{"formula": "Li4HF3", "sg": "No. 221", "case": "uniaxially strained by -1.5% along [111]", "xc": "PET-MAD-S 1.6+D3(BJ) (machine-learned potential)", "energy relative to the unstrained cell [meV/atom]": 0.765, "uniaxial stress, positive in tension [GPa]": -2.132}
{"formula": "AsS2", "sg": "C2", "xc": "rev-vdW-DF2", "remark": "doubtful: it relaxed to a cell whose proportions differ from the given one's by over 8%", "volume [Å³ per atom]": 22.2}
{"formula": "CaSn2", "sg": "R-3m", "xc": "DFT-r2SCAN", "density of states within about 0.2 eV of the Fermi level [states/eV per atom]": 0.174, "mean Fermi velocity [10⁵ m/s]": 4.482}
{"formula": "C4H6O2Se2", "sg": "No. 2", "xc": "PET-OMAD-S+D3(BJ) (machine-learned potential)", "volume [Å³ per atom]": 10.7}
{"formula": "Co2NiPtAl4", "sg": "No. 25", "xc": "DFT-HSE06", "remark": "doubtful; without LO-TO splitting", "top optical phonon [cm⁻¹]": 367}
{"formula": "Pd3Ni5", "sg": "No. 65", "xc": "TM", "density of states within about 0.2 eV of the Fermi level [states/eV per atom]": 1.388, "spin polarisation near the Fermi level [%]": -77.90, "largest spin moment on one atom [μB]": 0.824}
{"formula": "C3H6Cl6Si3", "sg": "No. 2", "xc": "HSE06+D3(BJ)", "calculated band gap [eV]": 6.65}
{"formula": "CoPd", "sg": "No. 166", "case": "pressurized to 3 GPa", "xc": "PBEsol+SOC", "net moment [μB per atom]": 1.07, "expt.": "CoPd (phase not stated) at ambient pressure: saturation moment per atom = 1.16 μB"}
{"formula": "WMnFeZn", "sg": "No. 216", "xc": "DFT-PBEsol", "density [g/cm³]": 12.26, "mean distance to the nearest neighbour [Å]": 2.511, "lattice constant a [Å]": 5.799, "mean distance from the Zn site to its 8 nearest neighbours [Å]": 2.511}
{"formula": "Mn2CoGe", "sg": "No. 123", "xc": "rVV10", "lowest optical phonon at the zone centre (negative if imaginary) [cm⁻¹]": 181.8}
{"formula": "CsFe2As2", "sg": "I4/mmm", "xc": "PET-OMat-S (machine-learned potential)", "elastic constant C44 [GPa]": 25.27, "Poisson's ratio (Hill average)": 0.233, "longitudinal speed of sound in a polycrystal [km/s]": 3.205, "transverse speed of sound in a polycrystal [km/s]": 1.892, "elastic Debye temperature [K]": 221.5, "expt.": "Debye temperature = 275 K (ThCr2Si2-type tetragonal, single crystal, calorimetric, specific heat)"}
{"formula": "CuScTe2", "sg": "No. 115", "xc": "r²SCAN+D3(BJ)", "bulk modulus [GPa]": 21}
{"formula": "CsCaSbCl6", "sg": "No. 149", "xc": "DFT-HSE06", "calculated smallest direct gap [eV]": 4.463}
{"formula": "HfPdNiAl", "sg": "No. 186", "xc": "SevenNet-0 (machine-learned potential)", "energy of formation [eV per atom]": -0.74}
{"formula": "Hf3TeSeS4", "case": "atomically thin sheet", "xc": "HSE06@PBE", "electron affinity [eV]": 4.57}
{"formula": "bcc Ar", "sg": "Im-3m", "case": "at 2 GPa", "xc": "rVV10", "calculated smallest direct gap [eV]": 8.621, "expt.": "Ar (fcc, Fm-3m) at ambient pressure: band gap = 14.2 eV"}
{"formula": "Hf2InP", "sg": "No. 194", "case": "-0.75% (0001) biaxial strain", "xc": "PET-OMAD-S (machine-learned potential)", "energy relative to the unstrained cell [meV/atom]": 1.171, "mean in-plane stress, positive in tension [GPa]": -1.223}
{"formula": "Au5NiP", "sg": "No. 123", "xc": "DFT-HSE06", "calculated band gap [eV]": 0.00}
{"formula": "double perovskite Ca2CoTeO6", "case": "ferromagnetic", "xc": "DFT-HSE06", "largest spin moment on one atom [μB]": 2.725, "expt.": "Ca2CoTeO6 (P21/c): ordered moment = 2.37 μB (for Co, 2.2 K, neutron powder diffraction)"}
{"formula": "FePt12In3", "sg": "No. 123", "xc": "mBEEF", "density of states within about 0.4 eV of the Fermi level [states/eV per atom]": 0.640, "spin polarisation near the Fermi level [%]": 4.03, "largest spin moment on one atom [μB]": 3.624}
{"formula": "CrMn2I6", "sg": "C2/m", "case": "+1% biaxial strain in the (001) plane", "xc": "BEEF-vdW", "net moment [μB per atom]": 1.56}
{"formula": "TaIrP", "sg": "Pnma", "xc": "DFT-r2SCAN", "volume [Å³ per atom]": 14.4}
{"formula": "Mg4CuGa", "sg": "No. 97", "case": "pressurized to 6 GPa", "xc": "DFT-r2SCAN", "lattice constant a [Å]": 6.390, "lattice constant c [Å]": 5.061, "density [g/cm³]": 3.704, "mean distance to the nearest neighbour [Å]": 2.649, "shortest distance from Ga to its first shell of neighbours [Å]": 2.530, "longest distance from Ga to its first shell of neighbours [Å]": 2.709}
{"formula": "Ruddlesden-Popper barium orthostannate", "case": "+2% strain along the [110] axis, no transverse cell relaxation", "xc": "DFT-r2SCAN", "remark": "doubtful: two programs disagree under PBEsol", "hole mass (harmonic mean over directions) [m_e]": 2.012}
{"formula": "NiPd5Si3", "sg": "I-4m2", "case": "-1.5% uniaxial strain along [100], other dimensions held", "xc": "DFT-HSE06", "density of states within about 0.2 eV of the Fermi level [states/eV per atom]": 0.348, "energy relative to the unstrained cell [meV/atom]": 2.688, "uniaxial stress, positive in tension [GPa]": -3.965}
{"formula": "Co11Si5", "sg": "No. 221", "xc": "DFT (LDA)", "net moment [μB per atom]": 0.63}
{"formula": "Sc5HfAg4", "sg": "P4/mmm", "xc": "r²SCAN+rVV10", "energy of formation [eV per atom]": -0.21}
{"formula": "Zr5SSe9", "sg": "P3m1", "xc": "HSE06+D3", "calculated band gap [eV]": 0.99}
{"formula": "ScAl2Ga6", "sg": "No. 191", "xc": "r²SCAN-L", "remark": "doubtful: the k-mesh, or the interpolation on it, may be too coarse", "density of states within about 0.2 eV of the Fermi level [states/eV per atom]": 0.397}
{"formula": "Sc3GaAl3N7", "sg": "No. 160", "case": "uniaxially strained by +1% along [1-100]", "xc": "DFT-HSE06", "calculated band gap [eV]": 2.18}
{"formula": "Ta5WCr4", "sg": "P4/mmm", "xc": "r²SCAN+rVV10", "density of states within about 0.2 eV of the Fermi level [states/eV per atom]": 0.979}
{"formula": "HfZr3Sb2As2", "sg": "No. 156", "xc": "SevenNet-0 (machine-learned potential)", "shear modulus (Hill average) [GPa]": 25.68, "Young's modulus (Hill average) [GPa]": 70.70, "elastic constant C11 [GPa]": 108.7, "elastic constant C12 [GPa]": 77.28, "elastic constant C13 [GPa]": 94.05, "elastic constant C33 [GPa]": 137.0}